Computed values

* NbSnO4 (#8): r²SCAN avg. screening shift (O 1s) 1.06 eV
* La2CCl (#166): r²SCAN density ρ 5.70 g/cm^3, energy relative to the most stable decomposition products -39 meV per atom, energy of cohesion 5.46 eV/atom, DOS(EF) 0.41 per eV per atom
* orthorhombic Zn2BaAs2: an independent-particle absorption spectrum (r2SCAN, shifted to HSE06's gap) theoretical offset of the absorption edge above Eg 0.73 eV, birefringence Δn at 589 nm 0.451, n(589 nm) 4.17
* MgBaGe (#129): Meep, on r2SCAN+rVV10 polarization extinction ratio (PER) of the wire grid at 193 nm 7.7 dB, 193 nm transmittance as a wire-grid polarizer 25 %
* scheelite-type zirconium orthogermanate: r2SCAN+rVV10 maximum M2 (longitudinal acoustic mode) 1.26 10⁻¹⁵ s³/kg, maximum Brillouin figure of merit n⁷p²/(ρv) 56.9 10⁻⁹ m² s/kg, pressure coefficient of the mean refractive index -1.15 10⁻³ per GPa, stress-optical constant C_max 5.18 per TPa
* Os2ThSi2 (#139), wavelength: 800, thickness: 10: r2SCAN, from the optical spectrum plasma frequency ωp of the free electrons 4.34 eV
* KHgI3 (potassium triiodomercurate(II)) (#33): r²SCAN electronic dielectric constant 4.10
* hollandite titanium(IV) oxide: r2SCAN+U volume per atom 12.9 Å3/atom; vs experiment: TiO2 (P42/mnm): volume 10.39 Å³/atom (diffraction)
* IrMnY (#74): r²SCAN bulk elastic modulus 128 GPa
* CdMgTeSe (#160): r²SCAN E_form -0.96 eV/atom
* Ba4Ir3O10 (P21/c): r²SCAN attenuation length at a wavelength of 30.4 nm from time-dependent DFT 18.3 nm, attenuation length at a wavelength of 58.4 nm from time-dependent DFT 5.5 nm, reflectivity at 30.4 nm (TDDFT) 1.58 %, reflectivity at 58.4 nm (TDDFT) 13.5 %
* Ca4Hf4O11 (Pm): r²SCAN E_form -3.47 eV/atom
* Mg3MnO4 (Cmmm): r2SCAN+U theoretical E_gap 3.06 eV
* NbBiBa2O6 (#148): r2SCANh volume per atom 15.7 Å3/atom
* Ta2ZrN (#129): r2SCAN, for the best-conducting or the mean polarisation (remark: above a zero of ε1 at 2.24 eV that is too damped to count) lowest plasmon energy (best-conducting or mean polarization) 20.27 eV
* SnIn4Te7 (#7): r2SCAN+rVV10 density ρ 5.31 g/cm^3, energy relative to the most stable decomposition products 25 meV per atom, energy of cohesion 3.00 eV/atom